With r2SCAN, we obtain for trigonal MgBe2P2 (P-3m1) a calculated smallest direct gap of 3.126 eV.
Calculations on hexagonal diamond silicon with PBE0@PBE yield a calculated smallest direct gap of 2.318 eV. Measurements on Si (phase not stated) find a smallest direct gap of 3.4 eV (4.2 K, at the Γ point).
Calculations on rhombohedral ordered GaP0.75As0.25 (R3m) with HSE06 yield a calculated smallest direct gap of 2.150 eV.
Calculations on orthorhombic iron(II) disulfide (+3% strain applied along the [001] axis) with GW (G₀W₀@PBE) yield a calculated smallest direct gap of 0.928 eV.
With HSE06@PBE, we obtain for half-Heusler LiZnAs (F-43m) (-2% biaxial strain in the (001) plane) a calculated smallest direct gap of 1.647 eV. Experiment gives unstrained LiZnAs (F-43m) a band gap of 1.51 eV.
With GW (G₀W₀@PBE), we obtain for zinc-blende BeS (F-43m) (+2.4% uniaxial strain along [111]) a calculated smallest direct gap of 6.911 eV.
With HSE06@PBE, we obtain for BaMg2Sb2 (P-3m1) a calculated smallest direct gap of 2.160 eV.
Calculations on alpha-potassium hydrogen difluoride (I4/mcm) with GW (G₀W₀@PBE) yield a calculated smallest direct gap of 11.25 eV.
Calculations on zinc-blende ZnTe (+0.5% (001) biaxial strain) with PBE0 yield a calculated smallest direct gap of 2.853 eV. As measured, unstrained ZnTe (cubic, F-43m) has a band gap of 2.28 eV (300 K, direct).
Calculations on cubic gallium arsenide (pressurized to 3 GPa) with PBE0 yield a calculated smallest direct gap of 2.270 eV. In experiments on GaAs (zincblende, F-43m) at ambient pressure, the band gap is 1.43 eV.
Calculations on zinc-blende boron phosphide (F-43m) (-0.75% (110) biaxial strain) with PBEsol yield a calculated smallest direct gap of 3.299 eV. Experimentally, BP (F-43m) has a smallest direct gap of 4.25 eV (film, photo- and electroreflectance).
With HSE06, we obtain for zinc-blende cadmium telluride (F-43m) a calculated smallest direct gap of 1.439 eV. In experiments on it, the band gap is 1.5 eV (bulk).
Calculations on tetragonal rubidium azide (P4/mmm) with r2SCAN yield a calculated smallest direct gap of 4.237 eV.
Calculations on tetragonal lithium thiogallate (I-42d) with PBEsol yield a calculated smallest direct gap of 3.027 eV. Experiment gives LiGaS2 (Pna21) a band gap of 3.93 eV (300 K, optical absorption).
With HSE06@PBE, we obtain for 2H-tin disulfide (-0.75% (0001) biaxial strain) (remark: doubtful: the cell may not be fully relaxed) a calculated smallest direct gap of 2.696 eV. When unstrained SnS2 (CdI2 type (C6), P-3m1) is measured, the smallest direct gap is 2.88 eV (direct transition, optical absorption).
Calculations on trigonal ordered PbS0.5Se0.5 (P3m1) with HSE06 yield a calculated smallest direct gap of 1.175 eV. In experiments on PbS0.5Se0.5 (alloy, Fm-3m), the band gap is 0.33 eV (300 K).